Compound; Space group; Case; Theory; Remark; Result; measured
Mo2S3Te; P3m1; -4.5% biaxial strain in the (0001) plane; LDA+SOC; -; hole effective mass (harmonic mean over directions) 0.780 m0; -
Sn2STe; P4/nmm; at 3 GPa; DFT (r2SCAN); doubtful; density of electronic states g(E) within roughly 0.2 eV on either side of the Fermi level 0.063 states/eV per atom; -
Mg4O8SiTi; F-43m; -; DFT (PBEsol); -; "hole effective mass (harmonic mean over directions) 2.185 m0; arithmetic mean of the Voigt and Reuss shear moduli 92.73 GPa; polycrystalline Young's modulus (Hill) 234.8 GPa; elastic modulus C11 276.2 GPa; elastic modulus C12 112.9 GPa"; -
Br2K5N; P4/mmm; -; PET-OMat-S (machine-learned potential); -; atomic volume 34.9 Å³/atom; -
orthorhombic La2O5Ti; -; -1% biaxial strain parallel to (001); DFT (PBEsol); -; electron effective mass m* 2.05 m0; -
NaGaSiO4; I212121; at 3 GPa; DFT (PBEsol); -; theoretical bandgap 3.62 eV; -
C2K2Pd; P-3m1; lattice parameters set to Rb2PdC2 values; DFT (PBEsol); doubtful; hole effective mass (harmonic mean over directions) 0.730 m0; -
Ba2YNbO6; Fm-3m; +1% biaxial strain in the (111) plane; DFT (r2SCAN); -; atomic volume 15.3 Å³/atom; unstrained Ba2YNbO6 (Fm-3m): volume = 14.99 Å³/atom (diffraction)